Computed values

1. Mn3Ga (P21/m): DFT-PBE a 5.034 Å, unit-cell parameter b 4.219 Å, lattice parameter c 5.315 Å, ρ_calc 7.830 g/cc, avg. NN distance r_NN 2.474 Å, conventional unit-cell parameter β 118.2 deg; vs lab value: Mn3Ga (tetragonal, I4/mmm): density = 7184 kg/m³ (300 K, from X-ray cell)
2. WMo3S7Se (P3m1, No. 156), under biaxial strain of +1% in the (0001) plane: r2SCAN+rVV10 harmonic mean of the directional hole effective masses 0.923 m_e, elastic strain energy 3.217 meV/atom, mean in-plane normal stress in the tension-positive convention 2.761 GPa
3. TaSiC2 (P63mc, No. 186): DFT-PBE density of electronic states g(E) within roughly 0.2 eV on either side of the Fermi level 0.331 states/eV per atom
4. Na2PdC2 (P-3m1), at 2.5 GPa: rSCAN volume per atom 16.8 A^3/atom
5. Ga5P2As2Sb (I-4m2, No. 119), under biaxial strain of +2.4% in the (001) plane: PET-OMAD-S (machine-learned potential) elastic strain energy 7.894 meV/atom, mean in-plane normal stress in the tension-positive convention 2.201 GPa
6. ordered Hf0.25Zr0.75O2 (Cmmm, No. 65): GLLB-SC (remark: doubtful) conduction-band effective mass 0.99 m_e
7. AuO2 (Fm-3m, No. 225): DFT-PBEsol formation energy 0.41 eV per atom
8. GaN (P63/mmc), at 1.5 GPa: DFT (LDA) volume per atom 14.2 A^3/atom; vs lab value: GaN (P63mc) at ambient pressure: volume = 11.52 Å³/atom (diffraction)
9. SnGe2Se3 (P3m1, No. 156): PET-MAD-S 1.6 (machine-learned potential) (remark: doubtful: it relaxed to a cell whose proportions differ from the given one's by over 8%) formation energy -0.24 eV per atom
10. Ti2Nb2CN3 (Pmmm), +1% uniaxial strain along [010]: DFT-PBEsol volume per atom 10.2 A^3/atom
11. BaFeCO2 (P4/mmm): DFT-PBE volume per atom 13.0 A^3/atom
12. PtAgCu3 (R3m): MACE-MPA-0 (machine-learned potential) volume per atom 14.1 A^3/atom
13. Li4Mn5Sn3O16 (Cm, No. 8): DFT-r2SCAN calculated gap between occupied and unoccupied bands at the sampled k-points (may overestimate the band gap, reported as 0 below 0.1 eV) 0.14 eV
14. ordered Mg0.75Zn0.25Te (Cmmm, No. 65): PET-MAD-S 1.6 (machine-learned potential) volume per atom 26.0 A^3/atom
15. CdZnSSe (P3m1, No. 156), under biaxial strain of -2.25% in the (0001) plane, other dimensions fixed: DFT (LDA) lowest optical-branch frequency at the BZ center (negative for an imaginary mode) 38.85 cm-1
16. Sr2CaTi3O9 (P4/mmm, No. 123), at p = 4.5 GPa: DFT-r2SCAN (remark: doubtful) harmonic mean of the directional hole effective masses 1.133 m_e